According to vdW-DF-cx, Ag substituting for Cd (site 2 of 4) in Cd6SSe5 in R3 (16.7% Ag) has a calculated maximum gap around the Fermi energy of 0.403 eV and a calculated gap between the highest occupied and lowest unoccupied levels of 0.000 eV.
According to HSE06@PBE, NaSi2N3 in Cmc21 has a calculated maximum gap around the Fermi energy of 5.783 eV and a calculated gap between the highest occupied and lowest unoccupied levels of 5.783 eV.
At the optB88-vdW level, neutral antisite gallium on the tellurium sublattice (Ga_Te) (next to 3 Ga) in a sheet of ordered Ga0.5Al0.5Te (biaxial strain ε_∥ = -0.8%, cell size 36 atoms) shows a calculated maximum gap around the Fermi energy of 0.866 eV and a calculated gap between the highest occupied and lowest unoccupied levels of 0.000 eV.
At the GGA-PBE level, Mg3Mn2O5 in C2/m (remark: not the ground state) shows a calculated maximum gap around the Fermi energy of 0.348 eV and a calculated gap between the highest occupied and lowest unoccupied levels of 0.348 eV.
At the HSEsol level, Al3BN4 in P-42m (under +2.4% of biaxial strain in the (001) plane) shows a calculated maximum gap around the Fermi energy of 4.244 eV and a calculated gap between the highest occupied and lowest unoccupied levels of 4.244 eV.
According to GGA-PBE, zinc-blende BP in F-43m has a calculated maximum gap around the Fermi energy of 1.243 eV and a calculated gap between the highest occupied and lowest unoccupied levels of 1.243 eV. Experimentally, BP (F-43m) has a band gap of 2.0 eV (300 K).
According to GGA-PBEsol, the neutral magnesium vacancy (V_Mg) (site 1 of 3) in ZnMg2O3 in P-3m1 (48 atoms/cell) (remark: doubtful: the moment doesn't fit the electron count, so bands are partly filled on this k-mesh) has a calculated maximum gap around the Fermi energy of 2.910 eV and a calculated gap between the highest occupied and lowest unoccupied levels of 0.000 eV.
At the GGA-PBEsol level, the neutral tellurium vacancy (V_Te) in CdTe (cadmium(II) telluride) in P3m1 (36 atoms/cell) shows a calculated maximum gap around the Fermi energy of 1.111 eV and a calculated gap between the highest occupied and lowest unoccupied levels of 1.111 eV. As measured, undoped CdTe (sphalerite, F-43m) has a band gap of 1.5 eV (at Γ).
At the r²SCAN level, neutral antisite selenium on the sulfur sublattice (Se_S) in ordered In0.25Ga0.75Se0.75S0.25 in P3m1 (32 atoms/cell) (remark: doubtful) shows a calculated maximum gap around the Fermi energy of 1.137 eV.
At the PBE0 level, ε-gallium monotelluride shows a calculated maximum gap around the Fermi energy of 1.718 eV and a calculated gap between the highest occupied and lowest unoccupied levels of 1.718 eV. When GaTe (C2/m) is measured, the band gap is 1.66 eV (298 K).
At the GGA-PBE level, AlGa2As3 in Imm2 shows a calculated maximum gap around the Fermi energy of 0.665 eV and a calculated gap between the highest occupied and lowest unoccupied levels of 0.665 eV.
According to r²SCAN+rVV10, beta-BiI in C2/m has a calculated maximum gap around the Fermi energy of 0.809 eV and a calculated gap between the highest occupied and lowest unoccupied levels of 0.809 eV. Experimentally, BiI (C2/m) has a band gap of 0.12 eV (at 316 K, by angle-resolved photoemission, on a single crystal).
At the GGA-PBE level, a neutral native chlorine interstitial (Cl_i) in TlCl (thallium monochloride) in Fm-3m (32 atoms/cell) shows a calculated maximum gap around the Fermi energy of 2.577 eV and a calculated gap between the highest occupied and lowest unoccupied levels of 0.000 eV. In experiments on undoped TlCl (cubic, Pm-3m), the band gap is 3.2 eV.
According to HSE, B6PN5 in P31m has a calculated maximum gap around the Fermi energy of 4.721 eV and a calculated gap between the highest occupied and lowest unoccupied levels of 4.721 eV.
At the B3LYP level, a neutral H interstitial in LiBr in I4/mmm (under +2% of biaxial strain in the (001) plane, 32-atom cell) (remark: doubtful) shows a calculated maximum gap around the Fermi energy of 3.166 eV. In experiments on undoped LiBr (NaCl structure, Fm-3m), the band gap is 7.95 eV.
According to DFT-LDA, MgZn2Te3 in P3m1 has a calculated maximum gap around the Fermi energy of 1.212 eV and a calculated gap between the highest occupied and lowest unoccupied levels of 1.212 eV.